At the PET-OMAD-S (machine-learned potential) level, rock-salt TiN (Fm-3m) (-3% uniaxial strain along [001]) shows a V/N of 9.1 Å³ per atom. Experimentally, unstrained TiN (Fm-3m) has a volume of 9.51 Å³/atom (diffraction).
According to BLYP, BaAl2SnO6 (R3) (remark: doubtful: it includes the strain energy of another functional's geometry) has a formation energy of -2.51 eV/atom.
At the PBE level, GaAl2Sb3 (P3m1) (-1.2% uniaxial strain along [0001]) shows a V/N of 29.9 Å³ per atom.
According to PBE+D3(BJ), WMo₃S₈ (Imm2) (+0.8% biaxial strain in the (010) plane) has a hole conductivity effective mass (directional harmonic mean) of 0.664 mₑ, an energy difference ΔE with respect to the unstrained lattice of 1.777 meV per atom and a ⟨σ∥⟩ (tension positive) of 2.238 GPa.
According to PBEsol, defect chalcopyrite MnGa₂S₄ (no spin) has a theoretical energy gap of 0.00 eV. In experiments on MnGa2S4 (I-4), the band gap is 3.75 eV (single crystal, along c, spectroscopic ellipsometry).
At the PET-OMat-S (machine-learned potential) level, rutile NiF₂ shows a V/N of 11.5 Å³ per atom. As measured, it has a volume of 11.11 Å³/atom (diffraction).
According to PBEsol, KInOSe (Pmm2) (-2.4% uniaxial strain along [100]) has a cell parameter a of 3.498 Å, a cell length b of 4.173 Å, a c-axis length of 6.907 Å, a mass density of 4.100 g/cm3, an average nearest-neighbour interatomic distance of 2.349 Å and a minimum distance from In to its nearest neighbors of 2.112 Å.
According to PBE, a sheet of NbWMo₂S₅Se₃ (remark: doubtful) has a work function of 5.58 eV.
According to PBEsol, PtAl₄ (Ccce) (on the lattice of CoAl4) has a density of electronic states g(E) within roughly 0.2 eV on either side of the Fermi level of 0.409 states/eV per atom.
According to r2SCAN, MgZn₂O₃ (P3m1) (at 8 GPa) has a hole conductivity effective mass (directional harmonic mean) of 0.758 mₑ.
According to PBE+U, cubic CsMnF₃ (on the lattice of CsCdF3) has a Poisson's ratio from the Hill-averaged bulk and shear moduli of 0.249, a polycrystalline longitudinal sound velocity of 3.766 km/s, a shear sound speed (polycrystalline) of 2.178 km/s and a θD from elastic constants of 269.8 K.
At the rev-vdW-DF2 level, LiInHf2O6 (Pmm2) (at 12 GPa) shows a theoretical minimum direct band gap of 1.443 eV.